Computed values

compound & symmetry & case & functional & remark & volume [Å³/atom] & experimental value \\
\hline
Ga3P2As & P3m1, no. 156 & biaxially strained by -0.8% in the (0001) plane & GFN1-xTB (tight binding) & - & 22.7 & - \\
cubic ZrO2 & Fm-3m & - & DFT-PBE & - & 11.2 & volume 11.34 Å³/atom (diffraction) \\
CdZnSSe & P3m1 & - & DFT-PBEsol & - & 23.8 & - \\
HfSiO4 & F-43m, no. 216 & biaxially strained by -1% in the (111) plane & DFT-PBE & - & 23.2 & unstrained HfSiO4 (I41/amd): volume 10.73 Å³/atom (diffraction) \\
Pb3ZrTi2O9 & Cmmm, no. 65 & - & revPBE & - & 13.5 & - \\
ordered In0.5Ga0.25Al0.25N & Ama2, no. 40 & - & PET-OMat-S (machine-learned potential) & - & 13.5 & - \\
Li2CO3 & C2/m, no. 12 & - & DFT (r2SCAN) & - & 8.9 & Li2CO3 (C2/c): volume 9.74 Å³/atom (diffraction) \\
CsPt2S3 & R-3m, no. 166 & - & LAK & - & 26.7 & - \\
CuAlTe2 & P3m1, no. 156 & at a pressure of 2 GPa & MACE-MPA-0 (machine-learned potential) & - & 27.1 & - \\
Ga3PAs2 & Cm, no. 8 & under uniaxial strain of +1% in the [010] direction & DFT-PBE & - & 22.8 & - \\
GaVCGe & R3m, no. 160 & - & DFT-PBE & - & 15.6 & - \\
In & R-3m, no. 166 & - & DFT (r2SCAN) & - & 26.3 & In (I4/mmm): volume 25.49 Å³/atom (diffraction) \\
ordered SnS0.5Se0.5 & R-3m, no. 166 & - & rev-vdW-DF2 & - & 26.9 & - \\
Mg3FeTe4 & P-4m2 & +2.4% biaxial strain in the (110) plane & DFT (LDA) & - & 30.6 & - \\
LiNbO3 & Cc, no. 9 & at a pressure of 12 GPa & DFT-PBEsol & - & 9.6 & LiNbO3 (R3c) at ambient pressure: volume 10.62 Å³/atom (293 K, diffraction) \\
CrN & P63mc, no. 186 & - & DFT-PBEsol & - & 7.9 & CrN (Fm-3m): volume 8.92 Å³/atom (diffraction) \\
Sn2Si2CGe3 & R3m, no. 160 & - & DFT (r2SCAN) & - & 22.1 & - \\
HfWO5 & Pmc21, no. 26 & - & rev-vdW-DF2 & - & 16.2 & - \\
CrAsO4 & Cmcm & - & DFT-PBEsol & not the ground state & 11.1 & - \\
ordered GeS0.5Se0.5 & P21/c, no. 14 & - & rVV10 & - & 23.7 & - \\
B2 YZn & - & - & CHGNet 0.3.0 (machine-learned potential) & - & 23.1 & volume 22.90 Å³/atom (diffraction) \\
SrAlGeH & P3m1 & - & RPBE & - & 20.5 & - \\
CoPtNi & Imm2, no. 44 & under uniaxial strain of -0.75% in the [100] direction & DFT-PBEsol & - & 12.1 & - \\
Sc2InN3 & C2/m, no. 12 & - & DFT (LDA) & - & 11.4 & - \\
hexagonal Li3Sb & - & - & DFT-PBEsol & - & 19.4 & volume 19.88 Å³/atom (diffraction) \\
HfZr & P-6m2 & - & DFT-PBEsol & - & 22.0 & - \\
NdNi9In2 & P4/mbm, no. 127 & - & DFT-PBE & - & 13.8 & - \\
ErNbS4 & I-4m2, no. 119 & - & MACE-MPA-0 (machine-learned potential) & - & 25.6 & - \\
Ti2CS2 & I4/mmm, no. 139 & - & DFT (LDA) & - & 16.1 & - \\
NaYO2 & R-3m, no. 166 & - & PBE+U & - & 14.1 & NaYO2 (C2/c): volume 13.62 Å³/atom (diffraction) \\
Li6NAs & P-6m2, no. 187 & - & DFT-PBEsol & - & 12.2 & - \\
Lu2ZnS4 & Fd-3m, no. 227 & - & PET-OMat-S+D3(BJ) (machine-learned potential) & - & 22.0 & - \\